DFT results

GGA-PBEsol gives YNi3Cu2 (P6/mmm) (+1.5% biaxial strain in the (0001) plane, other dimensions held) (remark: without LO-TO splitting) a top optical phonon of 308 cm-1.
Experimentally, unstrained CuGaSe2 (I-42d) has a highest zone-centre phonon of 257 cm⁻¹ (polarised infrared reflectivity). CHGNet 0.3.0+D3(BJ) (machine-learned potential) gives chalcopyrite copper gallium selenide (+1.6% uniaxial strain along [100]) (remark: without LO-TO splitting) a top optical phonon of 212 cm-1.